Cs₂SnH₆ (P3̄m1, No. 164) by MACE-MPA-0 (machine-learned potential) => lowest optical phonon at the zone centre (negative if imaginary) 42.50 cm⁻¹
Rb₂CaCl₂I₂ (I4/mmm, No. 139) by DFT (PBEsol) => volume 37.1 Å³ per atom
V₄NiPd (Cmmm, No. 65) by DFT (PBEsol) => energy of formation -0.16 eV per atom
LaRu₂SiGeN (I4mm, No. 107) by vdW-DF2 => density of states within about 0.4 eV of the Fermi level 0.451 states/eV per atom
Rb₃NbSeTe₃ (R3m, No. 160), +2.4% biaxial strain parallel to (0001) by PET-MAD-S 1.6 (machine-learned potential) => volume 43.2 Å³ per atom
MgInAlTe4 (I-4), +2% uniaxial strain along [100], other dimensions held by DFT (PBEsol) => lowest optical phonon at the zone centre (negative if imaginary) 51.44 cm⁻¹, mean electronic relative permittivity 8.338, long-wavelength refractive index (mean over directions) 2.888
Mn₂FeSi (P4/mmm, No. 123) by PBEsol+SOC => net moment 0.76 μB per atom
Be2SSe (I-42d), +1.6% uniaxial strain along [100], other dimensions held by HSE06 hybrid DFT => theoretical smallest direct gap 3.686 eV
Na2LiRhCl6 (R3) by DFT (PBEsol) => static permittivity 5.8
α-GeSe (Pnma), -0.5% uniaxial strain along [010] by r2SCAN+rVV10 => lattice constant a 11.01 Å, lattice constant b 3.784 Å, lattice constant c 4.560 Å, density 5.300 g/cm³, mean distance to the nearest neighbour 2.556 Å, shortest distance from Se to its first shell of neighbours 2.556 Å [observed: GeSe (orthorhombic layered, Pnma): a = 4.44, b = 3.86, c = 10.81 Å (on the paper's own axes); unstrained GeSe (Pnma): density = 5.6 g/cm³]
VRuCu₂ (P4/mmm, No. 123) by SOGGA => energy of formation 0.02 eV per atom
Ba₂CaPbTe₄ (P2/m, No. 10) by PET-OMat-S (machine-learned potential) => energy of formation -1.39 eV per atom
NaBa₄CuC₂O₁₀ (I4̄2m, No. 121), 12 GPa by r2SCAN meta-GGA (remark: without LO-TO splitting) => top optical phonon 1495 cm⁻¹
YScIn₂N₄ (I4/mmm, No. 139) by TASK => mean electron mass 0.12 electron masses
Hf₂W₃ (R3̄m, No. 166), lattice fixed to that of Ti₂W₃ by HSE06 hybrid DFT => theoretical band gap 0.00 eV
Ba₄Mg₂PtAuSn₄ (Imm2, No. 44) by DFT (PBEsol) (remark: without LO-TO splitting) => top optical phonon 275 cm⁻¹